At the r2SCAN meta-GGA level, beta-Si3N4 in P63/m (remark: doubtful: it includes the strain energy of another functional's geometry) shows a formation energy per atom of -1.28 eV atom⁻¹. When it is measured, the formation enthalpy is -828 kJ/mol (powder, 298.15 K, fluorine combustion calorimetry).
According to PET-OMat-S (machine-learned potential), YScAl2N4 in P2/m, monoclinic has a formation energy per atom of -1.40 eV atom⁻¹.
According to DFT (PBEsol), SnCO4 in Cc, monoclinic has a formation energy per atom of -1.26 eV atom⁻¹.
At the DFT (PBE) level, Cd2AsCl in P3m1, trigonal shows a formation energy per atom of -0.40 eV atom⁻¹.
At the r2SCAN meta-GGA level, Zn2SeTe in P3m1, trigonal shows a formation energy per atom of -0.68 eV atom⁻¹.
At the r2SCAN meta-GGA level, Rb6OBr4 in R-3c, rhombohedral shows a formation energy per atom of -1.84 eV atom⁻¹.
At the DFT (PBE) level, CoSiSb in Pbca shows a formation energy per atom of -0.13 eV atom⁻¹.
According to WC, LiZnH2 in P4/mmm (remark: doubtful: it includes the strain energy of another functional's geometry) has a formation energy per atom of -0.04 eV atom⁻¹.
At the DFT-LDA level, Hf3Ta2Se8Te2 in P3m1 (remark: doubtful: it includes the strain energy of another functional's geometry) shows a formation energy per atom of -0.98 eV atom⁻¹.
According to rev-vdW-DF2, ZrPtSSe3 in Pm has a formation energy per atom of -0.87 eV atom⁻¹.
At the PET-OMat-S (machine-learned potential) level, WCrS2Se2 in P3m1 (remark: doubtful: it includes the strain energy of another functional's geometry) shows a formation energy per atom of -0.61 eV atom⁻¹.
At the DFT (PBE) level, RuSb4 in P-1 (remark: doubtful: it includes the strain energy of another functional's geometry) shows a formation energy per atom of -0.01 eV atom⁻¹.
According to optB88-vdW, BaPbNb2O6 in P4/mmm (remark: doubtful: it includes the strain energy of another functional's geometry) has a formation energy per atom of -2.74 eV atom⁻¹.
According to MACE-MPA-0 (machine-learned potential), PtPdNi2 in C2/m, monoclinic has a formation energy per atom of 0.00 eV atom⁻¹.
At the SCAN level, Si2C3 in R3m, rhombohedral (remark: doubtful: it includes the strain energy of another functional's geometry) shows a formation energy per atom of 0.43 eV atom⁻¹.
At the DFT (PBE) level, L11 PtCu shows a formation energy per atom of -0.15 eV atom⁻¹.
According to r2SCAN meta-GGA, LaGa3 in Pm-3m, cubic has a formation energy per atom of -0.47 eV atom⁻¹.
At the DFT (PBE) level, Pt4NiSi5 in P3m1 shows a formation energy per atom of -0.49 eV atom⁻¹.
According to DFT-LDA, AsSb3SeTe5 in Cm, monoclinic has a formation energy per atom of -0.06 eV atom⁻¹.
According to vdW-DF-C09, MgPd6Au in P4/mmm, tetragonal (remark: doubtful: it includes the strain energy of another functional's geometry) has a formation energy per atom of -0.25 eV atom⁻¹.
At the DFT-LDA level, YCu3S3 in R-3, rhombohedral (remark: doubtful: it includes the strain energy of another functional's geometry) shows a formation energy per atom of -1.02 eV atom⁻¹.
According to DFT (PBE), LaPb2TaO6 in C2/m, monoclinic (remark: doubtful: it includes the strain energy of another functional's geometry) has a formation energy per atom of -2.28 eV atom⁻¹.
According to r2SCAN meta-GGA, GaAl5PAs5 in Cm, monoclinic has a formation energy per atom of -0.62 eV atom⁻¹.
At the DFT-LDA level, BiNbC2 in R3m, rhombohedral shows a formation energy per atom of 0.85 eV atom⁻¹.
At the DFT (PBEsol) level, Ba3SnNb2O9 in P-3m1, trigonal shows a formation energy per atom of -2.70 eV atom⁻¹.
According to DFT-LDA, Zn5HgSe5Te in P3m1 has a formation energy per atom of -0.53 eV atom⁻¹.
At the SevenNet-l3i5 (machine-learned potential) level, L12 Co3Pt shows a formation energy per atom of -0.08 eV atom⁻¹.
According to DFT (PBE), TaTi2N3 in P-6m2, hexagonal has a formation energy per atom of -1.32 eV atom⁻¹.
At the DFT (PBEsol) level, Ga2AlP3 in Cc, monoclinic shows a formation energy per atom of -0.46 eV atom⁻¹.
At the DFT (PBEsol) level, Ta2O5 in Cmmm, orthorhombic (remark: doubtful: it includes the strain energy of another functional's geometry) shows a formation energy per atom of -2.89 eV atom⁻¹. When Ta2O5 (phase not stated) is measured, the formation enthalpy is -489 kcal/mol (298 K).
At the DFT (PBE) level, GeCP2H5I3 in Amm2, orthorhombic shows a formation energy per atom of 0.07 eV atom⁻¹.
According to PET-OMat-S (machine-learned potential), B2 RhAl has a formation energy per atom of -1.09 eV atom⁻¹. In experiments on RhAl (Pm-3m), the formation enthalpy is -212.7 kJ/mol (powder, direct synthesis calorimetry).